aluminium niobate (P2/c), under biaxial strain of +2% in the (100) plane by r²SCAN (remark: without LO-TO splitting) => top optical phonon 837 cm⁻¹
CdPbSSe (P3m1), in the CdHgSSe lattice by GGA-PBEsol (remark: without LO-TO splitting) => top optical phonon 320 cm⁻¹
AgCuCdPbSe4 (I-4) by PET-OMat-S (machine-learned potential) (remark: without LO-TO splitting) => top optical phonon 182 cm⁻¹
Pd3Si2 (R-3m) by r²SCAN (remark: without LO-TO splitting) => top optical phonon 383 cm⁻¹
zincblende GeSi (F-43m), under biaxial strain of -1.2% in the (110) plane by GGA-PBEsol (remark: without LO-TO splitting) => top optical phonon 417 cm⁻¹ [measured: Si0.5Ge0.5 (diamond-type random alloy, Fd-3m): highest zone-centre phonon = 490 cm⁻¹ (film, 300 K, Raman scattering)]
Cu2GeLa2Mg2Si3 (C2), in the Mg2La2Ag2Si3Ge lattice by r²SCAN (remark: without LO-TO splitting) => top optical phonon 346 cm⁻¹
MgIr2Sn2 (P-3m1) by r²SCAN (remark: without LO-TO splitting) => top optical phonon 298 cm⁻¹
AgF2H (P63/mmc) by GGA-PBEsol (remark: without LO-TO splitting) => top optical phonon 2176 cm⁻¹
CrMo4 (R-3m) by HSE (remark: without LO-TO splitting) => top optical phonon 279 cm⁻¹
N2TaTi (Pmma) by GGA-PBEsol (remark: without LO-TO splitting) => top optical phonon 598 cm⁻¹
HfS2Te2W (P3m1) by rVV10 (remark: without LO-TO splitting) => top optical phonon 306 cm⁻¹
TaCoSn (F-43m), on the lattice of VCoSn by r²SCAN (remark: without LO-TO splitting) => top optical phonon 300 cm⁻¹
CsKPbF6 (P3m1), -2% biaxial strain in the (0001) plane by GGA-PBEsol (remark: without LO-TO splitting) => top optical phonon 493 cm⁻¹
Sb3GaSe2S2Te2 (Cm) by rVV10 (remark: without LO-TO splitting) => top optical phonon 250 cm⁻¹
calcium metaniobate (C2/m), under biaxial strain of +1% in the (001) plane by r²SCAN (remark: without LO-TO splitting) => top optical phonon 862 cm⁻¹ [measured: unstrained CaNb2O6 (Pbcn): highest zone-centre phonon = 904 cm⁻¹ (powder, FT-Raman at room temperature)]
lithium niobite (P63/mmc), under biaxial strain of +1% in the (10-10) plane by HISS (remark: without LO-TO splitting) => top optical phonon 750 cm⁻¹
AuCa2 (Cmce), under uniaxial strain of +1% in the [100] direction by GGA-PBEsol (remark: without LO-TO splitting) => top optical phonon 179 cm⁻¹
bcc SF6 (Im-3m) by LDA (remark: without LO-TO splitting) => top optical phonon 879 cm⁻¹
ZrS2 (P63mc), +3% uniaxial strain along [11-20] by PET-OMat-S+D3(BJ) (machine-learned potential) (remark: without LO-TO splitting) => top optical phonon 340 cm⁻¹ [measured: unstrained ZrS2 (P-3m1): highest zone-centre phonon = 335 cm⁻¹ (Raman at room temperature)]
Ru2VZn (Fm-3m), at p = 10 GPa by HSE (remark: without LO-TO splitting) => top optical phonon 259 cm⁻¹
Ba2FInO3 (P4/nmm), biaxially strained by +2% in the (001) plane, cell otherwise fixed by GGA-PBEsol (remark: without LO-TO splitting) => top optical phonon 547 cm⁻¹
Al3ScO6 (R-3) by r2SCAN+D3(BJ) (remark: without LO-TO splitting) => top optical phonon 818 cm⁻¹
NiSi2Y (Amm2) by PET-OMat-S (machine-learned potential) (remark: without LO-TO splitting) => top optical phonon 540 cm⁻¹
Ba3GeO (Imma) by r²SCAN (remark: without LO-TO splitting) => top optical phonon 305 cm⁻¹